Calculated properties

When tetragonal SrPbHf₂O₆ [P4/mmm] is calculated with PBEsol (remark: doubtful), the electron effective mass is 0.46 mₑ. When Na2Mg2CS [P4mm] (-0.75% biaxial strain in the (001) plane) is calculated with PBEsol, the ε⊥ (normal to the (001) plane) is 0.489 %. We ran PBEsol on orthorhombic ordered In₀.₇₅Ga₀.₂₅Se [Cmmm] and found that its minimum optical phonon frequency ω_min at the Γ point (imaginary modes negative) is 49.16 cm^-1. Measurements on Ga (Cmce) find a = 4.511, b = 7.645, c = 4.517 Å (diffraction, on the paper's own axes). Measurements on unstrained Ga (face-centred orthorhombic, Cmce) find a density of 5.91 g/cm³ (293 K). We ran PBEsol on Ga-I (-1.6% uniaxial strain along [010]) and found that its lattice parameter a is 4.523 Å, its cell parameter along the b axis is 7.524 Å, its c-axis lattice parameter is 4.526 Å, its density is 6.014 g cm⁻³, its average nearest-neighbor distance is 2.481 Å and its smallest first-neighbour distance of gallium is 2.481 Å.